F4MgSr (space group P4/mmm) by PET-MAD-S 1.6 (machine-learned potential) → volume 13.0 Å³/atom [measured: F4MgSr (P21): volume = 13.31 Å³/atom (298 K, diffraction)]
Hf3ZrTi2N6 (space group C2/m) by DFT-PBEsol → volume 10.8 Å³/atom
GaO3Sc (space group R32) by DFT-PBEsol → volume 10.6 Å³/atom
AlInN4Sc2 (space group C2/m) by DFT-PBE → volume 11.2 Å³/atom
CGe3Si3Sn (space group Cm) by DFT-PBEsol → volume 19.6 Å³/atom
AgSeSnTe (space group R3m) by DFT-PBE → volume 25.9 Å³/atom
TiO2 (space group P6222) by DFT-PBE → volume 20.2 Å³/atom [measured: TiO2 (P42/mnm): volume = 10.41 Å³/atom (diffraction)]
zinc-blende CdTe (space group F-43m) by PET-OMat-S (machine-learned potential) → volume 36.4 Å³/atom [measured: volume = 34.01 Å³/atom (diffraction)]
SnSiO4 (space group P21) by SevenNet-0+D3(BJ) (machine-learned potential) (remark: doubtful: it relaxed to a cell whose proportions differ from the given one's by over 8%) → volume 14.4 Å³/atom
Ga2Al2GeO8 (space group C2/m) by SevenNet-l3i5 (machine-learned potential) → volume 10.6 Å³/atom
AlAsGaSb (space group P3m1) by DFT-PBE → volume 26.7 Å³/atom
Cd3HgS3Se (space group Pm) by DFT-PBE → volume 27.1 Å³/atom
B3 AlAs by PET-OMAD-S+D3(BJ) (machine-learned potential) → volume 22.2 Å³/atom [measured: volume = 22.67 Å³/atom (diffraction)]
Cu2In2STe3 (space group C2) by DFT-PBE → volume 28.5 Å³/atom
STaTe (space group R3m) by PBE+D3(BJ) → volume 21.9 Å³/atom
NbO15Ta5 (space group P1) by SevenNet-0+D3(BJ) (machine-learned potential) → volume 13.1 Å³/atom